Computed values

Calculations on CuRh2N2Cl2 (R3m) (+0.75% biaxial strain in the (11-20) plane) with DFT (PBEsol) yield a relative change in the (112̄0) interplanar spacing of -0.719 %.
Experiment gives unstrained TiS3 (P21/m) a band gap of 1.3 eV. With DFT (r2SCAN), we obtain for TiS₃ (P2₁/m, No. 11) (+1.5% equibiaxial strain in (001)) a computed lowest direct bandgap of 0.648 eV.
With RPBE, we obtain for AlCuAg₂ (P3m1, No. 156) a formation energy from the elements of -0.03 eV per atom.
Measurements on TiSrO3 (Pm-3m) find a highest zone-centre phonon of 546.1 cm⁻¹ (cubic perovskite, single crystal, 300 K, FTIR reflectivity). With DFT (PBEsol), we obtain for cubic TiSrO₃ (Pm3̄m, No. 221) (remark: without LO-TO splitting) a maximum zone-center phonon frequency (no LO-TO splitting) of 535 cm⁻¹.
Calculations on PtNbSe₄ (P2/m, No. 10) with DFT (PBE) (remark: doubtful: it includes the strain energy of another functional's geometry) yield a formation energy from the elements of -0.46 eV per atom.
As measured, unstrained ZnS (phase not stated) has a static permittivity of 8.6. With DFT (PBE), we obtain for 6H-ZnS (P6₃mc, No. 186) (ε_[0001] = -4.5%, uniaxial) a low-frequency dielectric constant of 9.1.
With DFT (PBEsol), we obtain for Hf5CN4 (R-3m) (-3.6% biaxial strain in the (0001) plane) a computed band gap of 0.00 eV.
With DFT (PBEsol), we obtain for FeMnAs (P6̄2m, No. 189) (+1.5% equibiaxial strain in (101̄0)) a total magnetic moment per atom of 1.50 Bohr magnetons per atom.
Calculations on a 2D sheet of ordered WTe₁.₅S₀.₅ with HSE06@PBE yield a computed lowest direct bandgap of 1.670 eV.
Calculations on ordered InP₀.₆As₀.₄ (R3m, No. 160) with DFT (PBE) (remark: without LO-TO splitting) yield a maximum zone-center phonon frequency (no LO-TO splitting) of 310 cm⁻¹.
With DFT (PBEsol), we obtain for HgPbSeTe (R3m, No. 160) (remark: without LO-TO splitting) a maximum zone-center phonon frequency (no LO-TO splitting) of 124 cm⁻¹.
With DFT-LDA, we obtain for NiCo₂Si₆ (P3̄m1, No. 164) (-3.6% biaxial (0001) strain at constant perpendicular cell length) an electronic density of states near the Fermi level (within about 0.2 eV) of 0.229 states/eV per atom.
With MACE-MPA-0 (machine-learned potential), we obtain for VTaLi₂O₆ (R3, No. 146) a lowest zone-center optical phonon frequency (negative if imaginary) of 135.1 cm⁻¹.
With GW (G₀W₀@PBE), we obtain for LiBF4 (P-43m) a computed band gap of 13.11 eV.
Calculations on Mo₂RuNb (Fm3̄m, No. 225) with DFT (PBE) (remark: doubtful) yield a ⟨vF⟩ of 3.059 10⁵ m/s.
Calculations on ordered Ta₀.₅Nb₀.₅SeTe (P6̄m2, No. 187) with PBE+D3(BJ) yield a computed band gap of 0.00 eV.
With DFT (r2SCAN), we obtain for Sn₂NiCu₅ (Pmm2, No. 25) (ε_[001] = -1.2%, uniaxial) an a-axis lattice constant of 4.311 angstrom, a unit-cell edge length b of 5.363 angstrom, a unit cell dimension c of 4.742 angstrom, a ρ of 9.297 g/cm3, a mean nearest-neighbour distance of 2.602 angstrom and a distance from copper to the closest atom in its first coordination shell of 2.560 angstrom.
Calculations on ordered ScGa₀.₅Al₀.₅O₃ (Cm, No. 8) with DFT (PBEsol) yield a computed band gap of 3.83 eV.
With DFT (r2SCAN), we obtain for ordered Hg₀.₅Zn₀.₅S (P3m1, No. 156) an a-axis lattice constant of 3.972 angstrom, a unit cell dimension c of 33.19 angstrom, a ρ of 6.044 g/cm3, a mean nearest-neighbour distance of 2.406 angstrom, a distance from mercury to the closest atom in its first coordination shell of 2.510 angstrom and a longest Hg–X distance (X = first-shell neighbor) of 2.542 angstrom.
Calculations on PbCs₂GeI₆ (Fm3̄m, No. 225) with DFT (PBEsol) yield an elastic constant C44 of 5.20 GPa, a Poisson's ratio (Hill) of 0.292, a vL (polycrystal) of 2.543 km/s, a polycrystalline shear wave velocity of 1.378 km/s and a θD from elastic constants of 129.6 K.
With DFT (PBE), we obtain for Si₄GeC₃ (Cm, No. 8) (ε_[010] = +1.5%, uniaxial) an a-axis lattice constant of 12.35 angstrom, a unit-cell edge length b of 3.266 angstrom, a unit cell dimension c of 5.776 angstrom, a ρ of 3.548 g/cm3, a mean nearest-neighbour distance of 1.975 angstrom and a distance from silicon to the closest atom in its first coordination shell of 1.905 angstrom.
Measurements on TiSi (Pnma) find a formation enthalpy of -39.2 kcal/mol (298 K). With DFT (r2SCAN), we obtain for TiSi (Cmmm, No. 65) a formation energy from the elements of -0.53 eV per atom.
Calculations on NbLi₇O₆ (R3, No. 146) (+3% equibiaxial strain in (101̄0)) with DFT (PBEsol) yield a computed band gap of 3.78 eV.
With DFT (PBEsol), we obtain for MgN₂ (I4/mmm, No. 139) a ρ of 2.957 g/cm3, a mean nearest-neighbour distance of 1.550 angstrom, an a-axis lattice constant of 3.287 angstrom, a unit cell dimension c of 5.438 angstrom and an average nearest-neighbor distance at the 10-coordinate Mg site of 2.345 angstrom.
With DFT (PBEsol), we obtain for ordered Mg₀.₅Zn₀.₅O (C2/m, No. 12) (-1.5% equibiaxial strain in (001)) an a-axis lattice constant of 9.802 angstrom, a unit-cell edge length b of 2.957 angstrom, a unit cell dimension c of 5.240 angstrom, a ρ of 5.395 g/cm3, a mean nearest-neighbour distance of 2.089 angstrom and a distance from magnesium to the closest atom in its first coordination shell of 2.079 angstrom.
Calculations on monoclinic ZrO₂ (P2₁/c, No. 14) with BLYP yield an electron effective mass m* of 1.48 m₀.
With DFT-LDA, we obtain for ordered ScGa₀.₅Al₀.₅ (Cmmm, No. 65) (in the Ti₂GaAl lattice) a computed band gap of 0.00 eV.
With DFT (PBEsol), we obtain for Sn₄Au (Ccce, No. 68) (in the NiSn₄ lattice) a mean nearest-neighbour distance of 2.765 angstrom and an average nearest-neighbor distance at the 8-coordinate Au site of 2.789 angstrom.
With r²SCAN0, we obtain for ScKO₂ (I4₁/amd, No. 141) a computed lowest direct bandgap of 5.403 eV.
When Ga0.75Al0.25N (alloy, amorphous) is measured, the optical gap is 4.1 eV (film, from transmission cutoff near 300 nm, UV-visible transmission). With HSE06@PBE, we obtain for ordered Ga₀.₇₅Al₀.₂₅N (Cm, No. 8) (ε_[001] = -1.5%, uniaxial) a computed band gap of 3.73 eV.
With DFT (PBE), we obtain for In₂Pd₃Ag₃Au₂ (Pm, No. 6) (Pm atomic arrangement with 67% mixed pairs) an electronic density of states near the Fermi level (within about 0.2 eV) of 0.305 states/eV per atom.
With PET-OMAD-S (machine-learned potential), we obtain for MoZrLi₂O₆ (R3, No. 146) (at 5 GPa) a volume of 10.2 Å^3/atom.